Within DFT (r2SCAN), Pr2Fe2O3Se2 [I4/mmm] is found to have a volume of 17.1 Å³/atom.

Within DFT (r2SCAN), trigonal C2 Ga2 Mn3 V1 [P3m1, #156] is found to have a volume of 11.5 Å³/atom.

In the lab, C11H8Br2 (P-1) shows a volume of 11.50 Å³/atom (93 K, diffraction). Within r2SCAN+rVV10, triclinic C11H8Br2 [P-1, #2] is found to have a volume of 11.2 Å³/atom.

Within r2SCAN+U, monoclinic Bi1 Ca1 Mn1 O5 [P2_1/c, #14] is found to have a volume of 15.7 Å³/atom.

tetragonal Ba1 Co2 N4 Sr4 [P4/ncc, #130] was studied in DFT (r2SCAN), where its volume equals 21.8 Å³/atom.

triclinic Am2 Cu1 O14 S2 Te2 [P-1, #2] was studied in DFT (r2SCAN), where its volume equals 14.1 Å³/atom.

Within DFT (r2SCAN), tetragonal Al15 Au1 Cu4 La5 [I4mm, #107] is found to have a volume of 19.9 Å³/atom.

monoclinic Be1 H1 O5 Pu1 [C2/c, #15] was studied in DFT (r2SCAN), where its volume equals 12.0 Å³/atom.

hexagonal Pd1 Sb2 Sc6 [P-62m, #189] was studied in DFT (r2SCAN), where its volume equals 22.6 Å³/atom.

Within r2SCAN+rVV10, triclinic H6 O16 S4 Yb1 [P-1, #2] is found to have a volume of 11.8 Å³/atom.

Within r2SCAN+rVV10, orthorhombic Br1 Cl3 Mg1 Rb2 [Immm, #71] is found to have a volume of 29.9 Å³/atom.

tetragonal Al1 Ca1 Zn3 [I4mm, #107] was studied in DFT (r2SCAN), where its volume equals 19.1 Å³/atom.

hexagonal Ca2 Mg12 Pd7 [P-6, #174] was studied in DFT (r2SCAN), where its volume equals 19.8 Å³/atom.

Li3Tb2TmSe6 [C2/m] was studied in DFT (r2SCAN), where its volume equals 23.0 Å³/atom.

monoclinic Al6 Mg1 O10 [Cm, #8] was studied in DFT (r2SCAN), where its volume equals 9.3 Å³/atom.

Within DFT (r2SCAN), rhombohedral K3 Np1 Rh3 S8 [R-3m, #166] is found to have a volume of 21.9 Å³/atom.